DFT results

formula & symmetry & theory & result & experiment \\
\hline
monoclinic YAgW$_2$O$_8$ & C2/m, No. 12 & r2SCAN & electrons per atom (filled shells, Ag 4d) 9.9; band centre from the valence band top (filled shells, Ag 4d) -1.10 eV; electrons per atom (filled shells, Y 4d) 1.1; band centre from the valence band top (filled shells, Y 4d) -3.71 eV; electrons per atom (filled shells, W 5d) 3.1; band centre from the valence band top (filled shells, W 5d) -4.63 eV & - \\
monoclinic Rb$_2$NaTl$_3$Cl$_6$ & C2/m, No. 12 & HSE06 & theoretical band gap 4.48 eV & - \\
tetragonal Ti$_5$VMn$_4$ & P4/mmm, No. 123 & r2SCAN & states at the Fermi level per eV per atom of its element (Ti 3d) 0.85; states at the Fermi level per eV per atom of its element (V 3d) 0.80; states at the Fermi level per eV per atom of its element (Mn 3d) 0.94 & - \\
orthorhombic HgO & - & r²SCAN+rVV10 & field gradient Vzz (O) -12.1 ×10²¹ V/m²; field gradient's asymmetry (O) 0.51; quadrupole coupling size (O) 7.46 MHz; highest NQR line (O) 2.14 MHz & - \\
triclinic MnP$_3$O$_9$ & P$\bar{1}$, No. 2 & r²SCAN+U & volume 12.5 Å³ per atom & MnP3O9 (Pccn): volume 12.66 Å³/atom (diffraction) \\
tetragonal ScTaFe$_2$ & P4/mmm, No. 123 & r2SCAN & field gradient Vzz (Sc) 1.66 ×10²¹ V/m²; field gradient's asymmetry (Sc) 0.09; quadrupole coupling size (Sc) 8.83 MHz; highest NQR line (Sc) 1.89 MHz; field gradient Vzz (Ta) -8.32 ×10²¹ V/m²; field gradient's asymmetry (Ta) 0.18 & - \\
MnICl & P21/c & r²SCAN+U+rVV10 shifted to the HSE06 gap & refractive index at long wavelengths 1.99; electronic permittivity 3.96; refractive index at 589 nm 2.05; birefringence at long wavelengths 0.039; birefringence at 589 nm 0.045; Abbe number 24 & - \\
Hf2Ni9Sn & P4/mmm & r2SCAN & energy of formation -0.37 eV per atom & - \\
hexagonal Y$_3$FeIn$_2$Al$_3$ & P$\bar{6}$2m, No. 189 & r2SCAN & volume 21.8 Å³ per atom & - \\
hexagonal MnFe$_3$ & P6$_3$/mmc, No. 194 & r2SCAN & states at the Fermi level 0.71 per eV per atom & - \\
orthorhombic Ba$_3$Cu$_2$O$_4$Cl$_2$ & Pmma, No. 51 & r2SCAN & net moment 0.00 μB per atom & - \\
cubic Ti$_6$PdSn & Pm$\bar{3}$, No. 200 & r2SCAN & log moment slope with log volume 7.44; hydrostatic bulk modulus 130 GPa & - \\
rhombohedral Sc$_4$Pd$_2$Cu & R$\bar{3}$m, No. 166 & r2SCAN & unscreened plasma energy of free electrons 3.48 eV; lowest plasmon 11.76 eV; plasmonic quality −ε1/ε2 at 633 nm 0.44; sunlight absorbed by an opaque piece 42 %; daylight through a 10 nm film 48 %; width of hyperbolic range 0.00 eV & - \\
trigonal Ba$_6$PdPtIn & P312, No. 149 & r2SCAN & interband ε2 (0.5 eV) 46; interband ε2 (0.75 eV) 36; interband ε2 (1 eV) 19; interband ε2 (1.25 eV) 18; interband ε2 (1.5 eV) 15; interband ε2 (2 eV) 8.5 & - \\
Mg2CrO4 & C2/c & r²SCAN+U & elastic constant (C44) 101 GPa; elastic constant (C55) 101 GPa; elastic constant (C66) 112 GPa; elastic constant (C15) 10.2 GPa; elastic constant (C25) -5.5 GPa; elastic constant (C35) 14.3 GPa & - \\
orthorhombic NaSrAlF$_6$ & Pna2$_1$, No. 33 & r2SCAN & mean electron mass 0.56 electron masses & - \\
C6H8Cu2Mo3N6O10 & P-1 & HSE06 & theoretical band gap 2.71 eV & - \\
Mg5ZrRh6 & Cmmm & r2SCAN & plasma frequency 5.16 eV; rms Fermi velocity 6.31 ×10⁵ m/s; resistivity times mean free path 12.1 ×10⁻¹⁶ Ω m²; lowest plasma frequency 4.97 eV; highest plasma frequency 5.40 eV; resistivity times mean free path along best axis 11.4 ×10⁻¹⁶ Ω m² & - \\
rhombohedral Sc$_8$PSe$_4$S$_3$ & R$\bar{3}$m, No. 166 & r2SCAN & elastic constant (C11) 161 GPa; elastic constant (C12) 56.4 GPa; elastic constant (C13) 64.2 GPa; elastic constant (C33) 157 GPa; elastic constant (C44) 73.3 GPa; elastic constant (C14) -25.1 GPa & - \\
tetragonal WIrZn & P4/nmm, No. 129 & r2SCAN & mean Bader basin volume (W) 14.6 Å³; mean Bader basin volume (Ir) 17.1 Å³; mean Bader basin volume (Zn) 11.9 Å³ & - \\
orthorhombic Mg$_3$IrAg & Cmcm, No. 63 & r2SCAN & interband ε2 (3 eV) 12; interband ε2 (5 eV) 3.3 & - \\
monoclinic Ce$_2$VO$_2$Se$_2$ & C2/m, No. 12 & r2SCAN & theoretical band gap 0.64 eV & - \\
tetragonal Fe$_4$Pt$_5$Ga & P4/mmm, No. 123 & r2SCAN & elastic constant (C11) 388 GPa; elastic constant (C12) 94.9 GPa; elastic constant (C13) 165 GPa; elastic constant (C33) 307 GPa; elastic constant (C44) 83.6 GPa; elastic constant (C66) 49.7 GPa & - \\
monoclinic Eu$_2$Fe(BO$_3$)$_2$ & C2/m, No. 12 & r²SCAN+U & hole mass (along a) 5.8 m_e; hole mass (along b) 11 m_e & - \\
Sc5PtAu2 & Pbam & r2SCAN & energy of formation -0.84 eV per atom & - \\
orthorhombic Ti$_5$Pd$_4$In & Pmmm, No. 47 & r2SCAN & field gradient Vzz (In) -8.71 ×10²¹ V/m²; field gradient's asymmetry (In) 0.11; quadrupole coupling size (In) 163 MHz; highest NQR line (In) 27.1 MHz & - \\
tetragonal Cs$_2$OsCl$_6$ & I4/mmm, No. 139 & r²SCAN+rVV10 & mean electron mass 29.00 electron masses & - \\
triclinic C$_{11}$H$_{13}$N$_5$O$_6$ & P$\bar{1}$, No. 2 & r²SCAN+rVV10 & mean Bader basin volume (C) 9.6 Å³; mean Bader basin volume (H) 5.1 Å³; mean Bader basin volume (O) 16.6 Å³; mean Bader basin volume (N) 10.2 Å³ & - \\
K2BaCeF8 & I-4m2 & r²SCAN + spin-orbit coupling & r2SCAN gap with the coupling 2.92 eV & - \\
CuSc2SeS3 & R-3m & r2SCAN & nearest neighbours (Cu–S) 2.29 Å; nearest neighbours (Cu–Se) 2.42 Å; nearest neighbours (Sc–S) 2.57 Å & - \\
hexagonal AlSe & P6$_3$/mmc, No. 194 & r²SCAN+rVV10 & elastic constant (C11) 99.9 GPa; elastic constant (C12) 27.0 GPa; elastic constant (C13) 8.9 GPa; elastic constant (C33) 33.7 GPa; elastic constant (C44) 7.9 GPa & - \\
monoclinic Rb$_2$PuI$_2$Br$_4$ & C2/m, No. 12 & r²SCAN+U & mean Bader charge (Rb) 0.87 e; mean Bader charge (Pu) 2.02 e; mean Bader charge (I) -0.59 e; mean Bader charge (Br) -0.65 e & - \\